First-principles data

When ordered In0.6Ga0.4As0.4Sb0.6 (space group Cm) is calculated with SevenNet-l3i5 (machine-learned potential) (remark: without LO-TO splitting), the highest zone-center phonon is 207 cm-1.
We ran r²SCAN on SrAu2 (space group P6/mmm) (remark: without LO-TO splitting) and found that its highest zone-center phonon is 121 cm-1.
We ran GGA-PBE on ordered AlAs0.75Sb0.25 (space group Pmm2) (-2.4% biaxial strain in (100), no Poisson relaxation) (remark: without LO-TO splitting) and found that its highest zone-center phonon is 379 cm-1.
We ran GGA-PBEsol on ZrTi2N3 (space group P-3m1) (external pressure of 2.5 GPa) (remark: without LO-TO splitting) and found that its highest zone-center phonon is 598 cm-1.
When RbBr (space group Pm-3m) ((001) biaxial strain, ε = +1%) is calculated with LDA (remark: without LO-TO splitting), the highest zone-center phonon is 85 cm-1. As measured, RbBr (Fm-3m) has a highest zone-centre phonon of 88 cm⁻¹ (film, far-infrared transmission).
We ran PET-OMAD-S+D3(BJ) (machine-learned potential) on HfPtS4 (space group P2/m) ((100) biaxial strain, ε = +2%) (remark: without LO-TO splitting) and found that its highest zone-center phonon is 344 cm-1.
When RuCoIrSi6 (space group Imm2) is calculated with PET-OMat-S (machine-learned potential) (remark: without LO-TO splitting), the highest zone-center phonon is 433 cm-1.
When HfTaSi (space group Pnma) is calculated with GGA-PBE (remark: without LO-TO splitting), the highest zone-center phonon is 393 cm-1.
We ran LDA on SnCdSeTe (space group R3m) (lattice fixed to that of SnGeSeTe) (remark: without LO-TO splitting) and found that its highest zone-center phonon is 138 cm-1.
When SiGeN2O (space group P21) is calculated with GGA-PBEsol (remark: without LO-TO splitting), the highest zone-center phonon is 986 cm-1.
When Si-II (uniaxial strain ε = -2.4% along [110]) is calculated with PET-OMAD-S (machine-learned potential) (remark: without LO-TO splitting), the highest zone-center phonon is 359 cm-1. When unstrained Si (Fd-3m) is measured, the highest zone-centre phonon is 523 cm⁻¹ (298 K, Raman scattering).
We ran optB88-vdW on HfSnO4 (space group P-4m2) (remark: without LO-TO splitting) and found that its highest zone-center phonon is 663 cm-1.
We ran PET-MAD-S 1.6 (machine-learned potential) on Zr3Si5Ge8 (space group Pmm2) (remark: without LO-TO splitting) and found that its highest zone-center phonon is 383 cm-1.
When Ca2RuTaO6 (space group P4/mmm) is calculated with MACE-MPA-0 (machine-learned potential) (remark: without LO-TO splitting), the highest zone-center phonon is 725 cm-1.
We ran GGA-PBE on a 2D slab of SbVC2 (in-plane ε_xx = ε_yy = -1.2%) (remark: without LO-TO splitting) and found that its highest zone-center phonon is 727 cm-1.
We ran MACE-MPA-0 (machine-learned potential) on B1 InN (remark: without LO-TO splitting) and found that its highest zone-center phonon is 212 cm-1. In experiments on InN (F-43m), the highest zone-centre phonon is 457 cm⁻¹ (film, Raman scattering).
We ran MACE-MPA-0 (machine-learned potential) on Pt2Ir2GeSi3 (space group Pm) (remark: without LO-TO splitting) and found that its highest zone-center phonon is 397 cm-1.
When HfGe2SiO8 (space group P3) is calculated with SevenNet-0 (machine-learned potential) (remark: without LO-TO splitting), the highest zone-center phonon is 1086 cm-1.
When hexagonal close-packed Ir (external pressure of 20 GPa) is calculated with r²SCAN (remark: without LO-TO splitting), the highest zone-center phonon is 228 cm-1.
We ran PET-OMat-S+D3(BJ) (machine-learned potential) on zinc-blende CdTe (space group F-43m) (lattice fixed to that of HgTe) (remark: without LO-TO splitting) and found that its highest zone-center phonon is 136 cm-1. In the lab, unstrained CdTe (F-43m) shows a highest zone-centre phonon of 141 cm⁻¹ (Raman scattering).
When TiNiSi4 (space group F222) is calculated with SevenNet-l3i5 (machine-learned potential) (remark: doubtful: it relaxed to a cell whose proportions differ from the given one's by over 8%; without LO-TO splitting), the highest zone-center phonon is 459 cm-1.
We ran GGA-PBEsol on KMgYN2 (space group P-4m2) (external pressure of 4 GPa) (remark: without LO-TO splitting) and found that its highest zone-center phonon is 542 cm-1.
We ran PET-MAD-S 1.6 (machine-learned potential) on ferroelectric NaNO2 (remark: without LO-TO splitting) and found that its highest zone-center phonon is 1329 cm-1. As measured, it has a highest zone-centre phonon of 1320 cm⁻¹ (ferroelectric, 298 K, nu1 internal mode, A1; only TO frequencies listed).
We ran r²SCAN on KCdSb (space group P4/nmm) ((001) biaxial strain, ε = -1%) (remark: without LO-TO splitting) and found that its highest zone-center phonon is 150 cm-1.
When ZnAl2PbO6 (space group P-6m2) is calculated with SevenNet-l3i5 (machine-learned potential) (remark: without LO-TO splitting), the highest zone-center phonon is 701 cm-1.
When RuCu2 (space group Fm-3m) is calculated with PET-OMat-S (machine-learned potential) (remark: without LO-TO splitting), the highest zone-center phonon is 210 cm-1.
When cubic perovskite SrTiO3 is calculated with vdW-DF (remark: without LO-TO splitting), the highest zone-center phonon is 494 cm-1. Experimentally, it has a highest zone-centre phonon of 544 cm⁻¹ (cubic perovskite, single crystal, 300 K, infrared ellipsometry).
When MnFe2Ni3 (space group C2/m) is calculated with MACE-MPA-0 (machine-learned potential) (remark: without LO-TO splitting), the highest zone-center phonon is 261 cm-1.
When YLuO3 (space group P3m1) (+2.4% [0001] uniaxial strain, lateral dimensions fixed) is calculated with GGA-PBEsol (remark: without LO-TO splitting), the highest zone-center phonon is 515 cm-1.
When NiRuAl5 (space group R3m) is calculated with PET-OMat-S (machine-learned potential) (remark: without LO-TO splitting), the highest zone-center phonon is 358 cm-1.
When TiSi2C3 (space group I-4m2) (-2% biaxial strain in the (001) plane) is calculated with GGA-PBE (remark: without LO-TO splitting), the highest zone-center phonon is 837 cm-1.
When fluorite-type NiSi2 (uniaxial strain ε = +2% along [111]) is calculated with PET-OMAD-S (machine-learned potential) (remark: without LO-TO splitting), the highest zone-center phonon is 320 cm-1.